Task: estimate the PBEsol+SOC result for the (110) surface of TiTaFeCo (space group F-43m) (4.2 Å film).
Answer: magnetization M 0.00 μB/atom

Task: estimate the DFT-r2SCAN result for the tetragonal ordered FeGa0.2Al0.8(110) surface (space group P4/mmm, no. 123) (t_film = 4.0 Å).
Answer: magnetization M 1.27 μB/atom

Q: What does r2SCAN+rVV10 give for the (110) surface of Ti5Mn4Co (space group P4/mmm) (6.2 Å film) (remark: doubtful)?
A: The magnetization M is 0.69 μB/atom.

Q: What does PBEsol+SOC give for a (001) thin film of AlCu3Ag2 (film thickness ~13 Å, plane indexed on the ordered lattice, Co replacing the outermost Ag atoms)?
A: The magnetization M is 0.23 μB/atom.

Q: What does HISS give for the tetragonal Al5IrFe4(110) surface (space group P4/mmm, no. 123) (t_film = 4.1 Å)?
A: The magnetization M is 1.14 μB/atom.

Task: estimate the HSE06+D3(BJ) result for a two-dimensional (2D) nanosheet of monoclinic V2PtSe6 (space group C2/m, no. 12) (2 monolayers).
Answer: magnetization M 0.23 μB/atom

Q: What does DFT-r2SCAN give for the (100) surface of LaMnRuP2 (space group I-4m2) (6.0 Å film)?
A: The magnetization M is 0.61 μB/atom.

In the lab, GaMnCo2 (Fm-3m) shows a saturation moment per atom of 1.012 μB (L21 full Heusler (Cu2MnAl type), magnetometry).
Q: What does vdW-DF-cx give for L21 GaMnCo2?
A: The magnetization M is 1.02 μB/atom.

Q: What does DFT-PBEsol give for the orthorhombic Co5FeMn6(001) surface (space group Immm, no. 71) (t_film = 11.9 Å)?
A: The magnetization M is 1.89 μB/atom.

Task: estimate the PBEsol+SOC result for cubic NbFeBa2O6 (space group Fm-3m, no. 225) (remark: not the ground state).
Answer: magnetization M 0.49 μB/atom

Task: estimate the DFT-HSE06 result for tetragonal CoFeMn2 (space group I4/mmm, no. 139).
Answer: magnetization M 2.85 μB/atom

Q: What does DFT-PBEsol give for monoclinic Pd2Ni4Co6Fe3 (space group Cm, no. 8)?
A: The magnetization M is 1.39 μB/atom.

Task: estimate the BEEF-vdW result for monoclinic ordered CuMg0.5Zn0.5P2O7 (space group C2, no. 5).
Answer: magnetization M 0.09 μB/atom

Q: What does DFT-PBEsol give for the tetragonal AlCoMn2(110) surface (space group P4mm, no. 99) (t_film = 6.0 Å) (remark: doubtful: a reported test of magnetic order or of stability may not show what is said of it)?
A: The magnetization M is 0.24 μB/atom.

Q: What does DFT-r2SCAN give for CoAlF6 (space group R-3)?
A: The magnetization M is 0.50 μB/atom.

Task: estimate the DFT (LDA) result for the monoclinic BiMnS2Br(100) surface (space group C2/m, no. 12) (t_film = 6.2 Å) (remark: not the ground state).
Answer: magnetization M 0.97 μB/atom

Q: What does AM05 give for a (0001) thin film of NiLi2O2 (thickness ≈ 10 Å, Na substituted for the outermost Li)?
A: The magnetization M is 0.37 μB/atom.

Q: What does DFT-HSE06 give for the (010) surface of KMnF4 (space group P21/c) (7.7 Å film)?
A: The magnetization M is 0.67 μB/atom.

Q: What does MS1 give for a (001) thin film of Al4MoTi (thickness ≈ 12 Å, indexed as {001} in the underlying tetragonal cell)?
A: The magnetization M is 0.01 μB/atom.

Task: estimate the DFT-PBEsol result for a (001) thin film of CoIr3Ru (film thickness ~10 Å, plane indexed on the ordered lattice, Ni replacing the outermost Ir atoms).
Answer: magnetization M 0.20 μB/atom

Task: estimate the HISS result for a (100) thin film of CuPd2Fe (thickness ≈ 8 Å, indexed as {110} in the underlying tetragonal cell) (remark: doubtful: the cells may be in different spin or electronic states, so their differences needn't come from the stated change).
Answer: magnetization M 0.97 μB/atom

Q: What does DFT-HSE06 give for the tetragonal ZnNi4(110) surface (space group I4/m, no. 87) (t_film = 11.8 Å)?
A: The magnetization M is 0.62 μB/atom.

In the lab, Nd2Be2SiO7 (P-421m) shows a saturation moment per atom of 0.2033 μB (2 K, field-saturated magnetisation at 12 T).
Q: What does PBEsol+U give for tetragonal Nd2Be2SiO7 (space group P-42_1m, no. 113)?
A: The magnetization M is 0.50 μB/atom.

Task: estimate the DFT-r2SCAN result for the hexagonal PtCo4Fe(10-10) surface (space group P6/mmm, no. 191) (t_film = 3.5 Å).
Answer: magnetization M 1.94 μB/atom